DFT results

Q: What does r2SCAN+rVV10 give for tetragonal Pb6CdS7 (I4/mmm)?
A: The hole effective mass mh* harmonically averaged over directions is 0.231 m₀.

Task: estimate the r²SCAN result for Ga3AlBP5 (R3m) (-1.5% uniaxial strain along [11-20]) (remark: without LO-TO splitting).
Answer: highest-frequency Γ mode without LO–TO splitting 709 cm⁻¹

Task: estimate the SevenNet-0 (machine-learned potential) result for chalcopyrite AgInS2 (I-42d) (+2% [100] uniaxial strain, lateral dimensions fixed) (remark: without LO-TO splitting).
Answer: highest-frequency Γ mode without LO–TO splitting 288 cm⁻¹

Task: estimate the HSE12s result for orthorhombic Cu2GeSe3 (Imm2) ((010) biaxial strain, ε = +1%).
Answer: E_strained − E_unstrained 1.569 meV per atom and average in-plane normal stress (+ tensile, − compressive) 1.141 GPa

Task: estimate the r2SCAN+rVV10 result for trigonal ordered MoS0.75Se0.25Te (P3m1).
Answer: wavenumber of the lowest-lying optical phonon at the Brillouin zone centre (negative if imaginary) 16.07 cm⁻¹

Task: estimate the GGA-PBEsol result for tetragonal LiCd2GaTe4 (I-42m) (remark: without LO-TO splitting).
Answer: highest-frequency Γ mode without LO–TO splitting 309 cm⁻¹

Q: What does GGA-PBEsol give for rhombohedral K3AuC4N4 (R3c)?
A: The static εr is 6.

Q: What does PET-MAD-S 1.6 (machine-learned potential) give for Sc3Tl2InSe6 (C2/m)?
A: The volume per atom is 26 Å3/atom.

Measurements on unstrained AlCu (C2/m) find a volume of 14.03 Å³/atom (diffraction).
Task: estimate the HSEsol result for hexagonal AlCu (P6/mmm) (uniaxial strain ε = +2.4% along [1-100]).
Answer: volume per atom 15 Å3/atom

Q: What does optB88-vdW give for monoclinic In2Ga4N4SbAs (C2) (remark: doubtful: it includes the strain energy of another functional's geometry)?
A: The mixing energy relative to InGa2N2As and InGa2N2Sb in the Imm2 structure is 1.611 meV per atom.

Task: estimate the SevenNet-l3i5 (machine-learned potential) result for rhombohedral YLuAl2O6 (R-3).
Answer: volume per atom 13 Å3/atom

Q: What does SevenNet-l3i5 (machine-learned potential) give for monoclinic ordered Ga0.25Al0.75As0.75Sb0.25 (Cm) ((100) biaxial strain, ε = -1%)?
A: The volume per atom is 25 Å3/atom.

Q: What does GGA-PBEsol give for triclinic MnCr2Se4 (P-1)?
A: The isotropic shear modulus μ (Hill approximation) is 35.93 GPa, the Young's modulus (Voigt–Reuss–Hill average) is 89.01 GPa, the highest spin moment of any atom is 3.885 Bohr magnetons, the Poisson's ratio νH in the Hill approximation is 0.239, the longitudinal sound speed in the polycrystalline material is 4.144 km/s and the transverse sound velocity vt of the polycrystalline aggregate is 2.428 km/s.

Task: estimate the PET-OMAD-S (machine-learned potential) result for tetragonal Sc3ZrSn2 (P-4m2).
Answer: isotropic shear modulus μ (Hill approximation) 39.05 GPa, Young's modulus (Voigt–Reuss–Hill average) 99.33 GPa, second-order elastic constant C11 104.7 GPa, second-order elastic constant C12 62.59 GPa, second-order elastic constant C13 37.86 GPa and second-order elastic constant C33 171.7 GPa

Task: estimate the GGA-PBEsol result for orthorhombic RbCa2Cl5 (Immm) (under 4.5 GPa pressure).
Answer: volume per atom 23 Å3/atom

Q: What does HSE give for monoclinic Mo2WRu3Ni6 (C2/m) ((001) biaxial strain, ε = -2.4%)?
A: The density of states N(E) averaged over approximately EF ± 0.4 eV is 0.530 states/eV per atom, the E_strained − E_unstrained is 27.03 meV per atom and the average in-plane normal stress (+ tensile, − compressive) is -15.40 GPa.

Task: estimate the r²SCAN result for orthorhombic Hf2PbGeO8 (Cmm2).
Answer: hole effective mass mh* harmonically averaged over directions 1.947 m₀

Experiment gives SnO2 (rutile, P42/mnm) a highest zone-centre phonon of 777 cm⁻¹ (single crystal, B2g mode).
Q: What does GGA-PBEsol give for orthorhombic SnO2 (Pbca) (remark: without LO-TO splitting)?
A: The highest-frequency Γ mode without LO–TO splitting is 734 cm⁻¹.

Task: estimate the HSE result for LaSb2O4Cl (P4/mmm) (on the lattice of LuSb2O4Cl).
Answer: computed minimum direct band gap 2.353 eV

Task: estimate the GGA-PBEsol result for triclinic ordered GaSe0.75S1.25 (P1) ((001)-plane biaxial strain: +2.4%, cell clamped out of plane).
Answer: wavenumber of the lowest-lying optical phonon at the Brillouin zone centre (negative if imaginary) 48.28 cm⁻¹

In the lab, unstrained WSe2 (2H, P63/mmc) shows a band gap of 1.2 eV.
Q: What does DD-RSH-CAM+SOC give for 2H-WSe2 (sheared by +6.75% between the [1-100] and [11-20] axes)?
A: The computed Eg is 1.4 eV.

Task: estimate the HSE result for cubic Ge3TaC (Pm-3m).
Answer: computed Eg 0.0 eV

Task: estimate the r²SCAN result for orthorhombic ordered Ga0.75Al0.25As0.25Sb0.75 (Pmm2).
Answer: CBM effective mass 0.13 m₀

Task: estimate the r²SCAN result for ZrAuGa (F-43m) (+0.75% uniaxial strain along [001]).
Answer: volume per atom 21 Å3/atom

Task: estimate the r²SCAN result for tetragonal CsNaCdTe2 (I-4m2).
Answer: heat of formation -1.0 eV/atom

Task: estimate the GGA-PBEsol result for monoclinic MnFe2Co3Si6 (C2/m).
Answer: mixing energy relative to MnCoSi2 and FeCoSi2 in the P4/mmm structure -1.160 meV per atom, Poisson's ratio νH in the Hill approximation 0.354, longitudinal sound speed in the polycrystalline material 7.138 km/s, transverse sound velocity vt of the polycrystalline aggregate 3.397 km/s and Debye temperature ΘD from the average sound velocity 522.1 K

Task: estimate the r²SCAN result for tetragonal Mg3Zr (P4/mmm) (remark: without LO-TO splitting).
Answer: highest-frequency Γ mode without LO–TO splitting 269 cm⁻¹

Q: What does GGA-PBEsol give for SrSnF6 (R-3m)?
A: The volume per atom is 14 Å3/atom.

Task: estimate the r2SCAN+D3(BJ)-ATM result for trigonal CaTlO6I (P312).
Answer: volume per atom 14 Å3/atom

Task: estimate the MACE-MPA-0 (machine-learned potential) result for rhombohedral TlNbO3 (R3m).
Answer: heat of formation -2.1 eV/atom

Task: estimate the r2SCAN+D3(BJ) result for trigonal ordered In0.5Ga0.5S0.5Te0.5 (P3m1).
Answer: volume per atom 28 Å3/atom

Q: What does TM give for rhombohedral Au8SF6 (R-3)?
A: The heat of formation is -0.4 eV/atom.